Simulation summary

Tl2CuCdScTe4 (space group Cm)
functional: r²SCAN's bands fitted to HSE06's (with spin-orbit coupling)
band gap of the bands used, in HSE06 with spin-orbit coupling: 1.23 eV

KTlSe (space group Pmn21)
functional: DD-r²SCANH with spin-orbit coupling
excess of the least direct gap over the band gap by DD-r2SCANH: 0.55 eV

Ba4CaCo2N4 (space group P21/c), temperature: 300
functional: Boltzmann equation in r²SCAN
mean width of the phonons, as a share of their frequency, in r2SCAN at 300 K: 4.0 %
share of the lattice thermal conductivity that is tunnelling between modes in r2SCAN at 300 K: 21 %

stoiberite (Cu$_5$O$_{10}$V$_2$)
functional: derived from Berry phases for the Born charges (r²SCAN+U)
largest principal Born charge of V: 4.74 e

monoclinic Cu$_2$GeNiO$_4$ (space group C2/m, monoclinic)
functional: HSE06
volume: 10.9 Å³ per atom

Y4Sb3O12(AsO4) (space group C2)
functional: r2SCAN
shear modulus: 44 GPa
Young's modulus: 121 GPa

monoclinic O$_4$Y$_2$ (space group C2/m, monoclinic)
functional: r²SCAN+rVV10
volume: 12.7 Å³ per atom
observed: O4Y2 (P21/c): volume 17.16 Å³/atom (diffraction)

tetragonal KTe$_4$Y (space group P4/nbm, tetragonal), (112) slab
functional: r²SCAN+rVV10
remark: may be polar
surface energy: 0.50 J/m²

orthorhombic B$_2$C$_2$Y (space group Pbam, orthorhombic)
functional: PBEsol
net moment: 0.00 μB per atom

monoclinic Al$_6$Ga$_5$Nb$_3$O$_{24}$Zn (space group Cm, monoclinic), (10$\bar{1}$) slab
functional: r2SCAN
surface energy: 1.10 J/m²

tetragonal BCuS$_2$ (space group I$\bar{4}$2d, tetragonal), carriers: holes
functional: PBEsol, with HSE06's band energies
hole mobility from full matrix elements, along the best axis: 420 cm²/(V s)
hole mobility in the basal plane, where the crystal is tetragonal, trigonal or hexagonal: 310 cm²/(V s)
hole mobility along c, where the crystal is tetragonal, trigonal or hexagonal: 420 cm²/(V s)
weighted hole mobility, the mobility times the density-of-states mass to the power 3/2: 240 cm²/(V s)
momentum relaxation time of holes: 170 fs
size of the Seebeck coefficient with 10¹⁸ holes per cm³, by that model: 420 μV/K

triclinic K$_2$S$_4$Si (space group P$\bar{1}$, triclinic)
functional: r2SCAN
volume: 26.8 Å³ per atom